- HfO₂, (100) slab, approximately 7 Å thick: PBE ionization energy 5.71 eV
- Rh₂Ru₅ (C2/m), (100)-oriented surface, t_film = 13.2 Å: r2SCAN mean distance to the nearest neighbour 2.595 Å, distance between the film's outermost nuclei 12.32 Å, shortest distance between two atoms 2.506 Å
- L12 Ag₃Au: RPBE formation energy -0.04 eV per atom
- B31 NiSi: r2SCAN density of states within about 0.2 eV of the Fermi level 0.259 states/eV per atom
- Ga4AlP2As3 (R3m), (11-20) surface, 5.9 Å film: PBE (remark: doubtful: it includes the strain energy of another functional's geometry) surface energy 0.68 J/m²
- MoReS₂Te₂ (Imm2), I at the S position (next to 2 Mo and 1 Re), 1/8 substitution: PBEsol density of states within about 0.4 eV of the Fermi level 0.389 states/eV per atom
- P₂Te₄Ti₃Zr, neutral missing Ti atom (site 2 of 3) in a sheet, relative to the pure elements, supercell of 20 atoms: PBEsol formation energy 3.74 eV
- GeN₄SiSn (P2₁/m), (010)-oriented surface, t_film = 6.3 Å: PBE+D3(BJ) electron affinity 5.15 eV
- ordered InSe₀.₇₅S₀.₂₅ (C2/m), isolated sheet, 1L: HSE06@PBE calculated band gap 2.44 eV
- Pt₂Sn₃ (P6₃/mmc): PBEsol volume 21.4 Å³ per atom; vs lab value: volume 21.08 Å³/atom (diffraction)
- Ge₂Pb₃SiSn₂ (Fmm2): PBEsol formation energy 0.22 eV per atom
- HgCd2S2Se (P3m1), (11-20) surface, 8.4 Å film: r2SCAN+D3(BJ) ionization energy 5.95 eV
- BiGa₂Sb (P4mm): PBE density of states within about 0.4 eV of the Fermi level 0.359 states/eV per atom, energy of mixing from GaBi and GaSb in the P4/nmm structure 1.523 meV/atom
- Hf₃Sc, (0001) slab, ~10 Å thick, outermost Hf replaced by Zr: PBE work function 4.11 eV
- Ni, (001)-oriented surface, t_film = 8.8 Å: vdW-DF-cx magnetic moment 0.66 μB per atom
- GeIrPtSi (Pmn2₁): PBEsol lattice constant a 3.594 Å, lattice constant b 5.484 Å, lattice constant c 6.098 Å, density 13.49 g/cm³, mean distance to the nearest neighbour 2.432 Å, shortest distance between two atoms 2.399 Å
- InSb, Te at the Sb position, 1/16 substitution: PBE lattice constant a 6.662 Å, mean distance from the doped site to its 4 nearest neighbours 2.993 Å, change in volume per atom 0.975 %
- thortveitite-type O₇Si₂Y₂, neutral missing Si atom, simulation box of 33 atoms: PBEsol net spin moment of the cell 2 μB, largest spin moment on one atom 0.789 μB
- AlGa₂In₂P₅ (Imm2), (010)-oriented surface, t_film = 4.0 Å: LDA electron affinity 4.03 eV
- Al₃As₃Ga₃P₂Sb (P31m), Sn at the Ga position, 1/9 substitution: PBEsol (remark: doubtful) substitution energy 1.23 eV
- Al₂CuS₄, neutral missing S atom (next to 3 Cu) in a sheet, relative to the pure elements, supercell of 28 atoms: PBE+D3 (remark: doubtful: it includes the strain energy of another functional's geometry) formation energy 0.49 eV
- AlCuF₈K₄ (C2/m), O at the F position (site 5 of 5), 12.5% O-doped: PBEsol+D3(BJ) (remark: doubtful) net spin moment of the cell 0.428 μB, largest spin moment on one atom 0.223 μB
- CaMg₂Sb₂ (P3̄m1), (101̄1)-oriented surface, t_film = 10.6 Å: SevenNet-0 (machine-learned potential) surface energy 0.54 J/m²
- AlInO₃ (P6₃/mmc), (101̄0)-oriented surface, t_film = 8.5 Å: PBE0@PBE electron affinity 3.62 eV